DFT results

With DFT-HSE06, we obtain for MgZn5S3Se3 (space group P3m1) a calculated band-gap energy of 2.74 eV.

With WC, we obtain for Ti4ZnCoN2 (space group Amm2) a ΔE_f of -1.26 eV atom⁻¹.

With vdW-DF2, we obtain for Cu5NiSn2 (space group I4/mmm) a mean atomic volume of 15.9 A^3/atom.

Calculations on zinc-blende CdSe (space group F-43m) (+3% biaxial strain in the (111) plane, other dimensions held) with DFT-r2SCAN yield a nearest-neighbor distance averaged over all atoms of 2.696 angstrom, a shortest bond length from Cd to its first coordination sphere of 2.696 angstrom and a first-shell Cd bond distance (max.) of 2.717 angstrom.

With DFT (LDA), we obtain for Pb2Ge3C (space group Cm) (pressure: 2 GPa) a density of states N(E) averaged over approximately E_F ± 0.2 eV of 0.136 states/eV per atom.

Calculations on Sc2S (space group P4/nmm) with DFT-HSE06 yield a calculated band-gap energy of 0.00 eV.

Calculations on Cd3ZnTe2S2 (space group Pmm2) with DFT-r2SCAN yield an effective mass of electrons of 0.12 m₀.

Calculations on Hf3TiCN2 (space group I4mm) with PBEsol+DMFT yield a maximum long-time d-shell magnetic moment in the paramagnetic phase of 0.128 Bohr magnetons, a maximum equal-time d-shell moment of 1.501 Bohr magnetons and a m*/m_band of 1.063.

With DFT-r2SCAN, we obtain for rock-salt InP (space group Fm-3m) a ΔE_f of -0.10 eV atom⁻¹. Measurements on InP (F-43m) find a formation enthalpy of -75 kJ/mol (298 K, thermochemical tables).

With DFT-HSE06, we obtain for Zr5Co (space group P4/mmm) (strained +4.5% in shear between [100] and [001]) (remark: without LO-TO splitting) a top zone-centre optical mode of 212 cm^-1.

Calculations on ordered Hg0.25Cd0.75Se (space group P-43m) with DFT-r2SCAN yield a ΔE_f of -0.63 eV atom⁻¹.

With HISS, we obtain for WNbMo4 (space group P-3m1) (remark: without LO-TO splitting) a top zone-centre optical mode of 266 cm^-1.

Calculations on ordered Mg0.6Zn0.4O (space group R-3m) with DFT-PBEsol yield a directionally averaged hole effective mass (harmonic mean) of 1.088 m₀, a Voigt–Reuss–Hill shear modulus of 92.37 GPa, a modulus of elasticity (Hill average) of 234.7 GPa, a C11 of 315.8 GPa and a C12 of 103.4 GPa.

With DFT-PBEsol, we obtain for Cu3Pt (space group I4/mmm) a density of states N(E) averaged over approximately E_F ± 0.2 eV of 0.340 states/eV per atom, an average Fermi velocity of 7.187 10⁵ m/s, an orientationally averaged unscreened plasma frequency of 6.420 eV, a Drude ħω_p (ab-plane component) of 6.229 eV, a c-axis Drude plasma frequency of 6.788 eV and a ρ_0λ averaged over transport directions of 9.383 10⁻¹⁶ Ω m².

With WC, we obtain for hexagonal FeGe (space group P6/mmm) a net magnetic moment μ of 0.69 μB per atom. When FeGe (B20, P213) is measured, the saturation moment per atom is 0.5 μB (bulk, field-saturated helimagnet).

With DFT-r2SCAN, we obtain for beta-tellurium(VI) oxide (ε_biax = +1.2% in the (0001) plane) a strain component in the direction normal to (0001) of -0.722 %.

Calculations on W2GaC (space group R3m) with DFT-HSE06 yield a density of states N(E) averaged over approximately E_F ± 0.2 eV of 0.443 states/eV per atom and an average Fermi velocity of 6.034 10⁵ m/s.

Calculations on LiAg2NbSe3S (space group Cm) with PET-OMat-S (machine-learned potential) yield a ΔE_f of -0.67 eV atom⁻¹.

Calculations on AlB2PAs2 (space group Imm2) (+1% uniaxial strain along [010]) with DFT-r2SCAN yield a strain energy of 1.101 meV per atom and a uniaxial stress σ (positive in tension) of 2.268 GPa.

With DFT-HSE06, we obtain for β-W-type Nb3In (pressure: 12 GPa) a calculated band-gap energy of 0.00 eV. Experiment gives Nb3In (Pm-3n) at ambient pressure a band gap of 0 eV (a metal, no gap).

With RPA@r²SCAN, we obtain for LaAgCdSb2 (space group P3m1) a ΔE_f of -0.58 eV atom⁻¹.

With DFT-PBEsol, we obtain for PbHgSSe (space group P3m1) (remark: doubtful) an ε(0) of 32.1.

Calculations on VSeBr (space group P21/m) with rVV10 yield a softest optical mode frequency at q = 0 (negative if unstable) of 97.51 cm^-1.

With DFT-HSE06, we obtain for MgYLa2O (space group P4/mmm) a calculated band-gap energy of 0.00 eV.

With DFT (LDA), we obtain for ZnMoO4 (space group I41/a) a ΔE_f of -1.94 eV atom⁻¹. Experimentally, ZnMoO4 (P-1) has a formation enthalpy of -1139.7 kJ/mol.

Calculations on BaInGaTe4 (space group P-42m) with DFT-PBEsol yield a mean atomic volume of 35.0 A^3/atom.

With rVV10, we obtain for H2Cd2O3 (space group P-3m1) (remark: without LO-TO splitting) a top zone-centre optical mode of 3631 cm^-1.

With DFT (LDA), we obtain for NiAs-type nickel monotelluride a density of states N(E) averaged over approximately E_F ± 0.4 eV of 0.644 states/eV per atom.

With MACE-MPA-0 (machine-learned potential), we obtain for TiTaIn2 (space group P4/mmm) a softest optical mode frequency at q = 0 (negative if unstable) of 79.03 cm^-1.

Calculations on Ru3Mo3Al2 (space group R32) with PET-OMAD-S (machine-learned potential) yield a mean atomic volume of 14.3 A^3/atom.

Calculations on Cu5Al3 (space group Cmmm) with DFT-HSE06 yield a calculated band-gap energy of 0.00 eV.

Calculations on NaTlIn2Cl4 (space group P2/m) with vdW-DF2 yield a ΔE_f of -1.56 eV atom⁻¹.